Computed values

ordered Sc0.5In0.5N in Pmc21, No. 26, Sn substitutional on Sc, site fraction 1/8
functional: DFT (PBEsol)
calculated widest band gap in the vicinity of the Fermi level: 1.537 eV
calculated electronic gap between occupied and empty levels: 0.000 eV

Ca3WO6 in R-3, No. 148, S substitutional on O (site 2 of 2), site fraction 1/24
functional: hybrid DFT (HSE06)
calculated widest band gap in the vicinity of the Fermi level: 3.833 eV
calculated electronic gap between occupied and empty levels: 3.833 eV
measured: undoped Ca3WO6 (P21/c): band gap 3.6 eV (powder, diffuse reflectance)

InHS in P-1, No. 2
functional: GW (G₀W₀@HSE06)
calculated widest band gap in the vicinity of the Fermi level: 2.873 eV
calculated electronic gap between occupied and empty levels: 2.873 eV

Mg2GaPN4 in Pmn21, No. 31, Cu substitutional on Mg, Cu doping level: 12.5%
functional: DFT (r2SCAN)
calculated widest band gap in the vicinity of the Fermi level: 2.171 eV
calculated electronic gap between occupied and empty levels: 0.523 eV

Li4SeO5 in C2/c, No. 15, vanadium substitutional on Se, site fraction 1/4
functional: DFT (PBEsol)
calculated widest band gap in the vicinity of the Fermi level: 2.738 eV
calculated electronic gap between occupied and empty levels: 0.000 eV

NaCaLuH6 in P-6, No. 174
functional: DFT (r2SCAN)
calculated widest band gap in the vicinity of the Fermi level: 3.596 eV
calculated electronic gap between occupied and empty levels: 3.596 eV

Ga3Al19In2Sb24 in P31m, close pair
functional: HISS
calculated widest band gap in the vicinity of the Fermi level: 1.291 eV
calculated electronic gap between occupied and empty levels: 1.291 eV

MgCd2Te3 in P21, No. 4, neutral missing Te atom (site 3 of 3), 24-atom simulation cell
functional: PBE0
calculated widest band gap in the vicinity of the Fermi level: 2.488 eV
calculated electronic gap between occupied and empty levels: 2.488 eV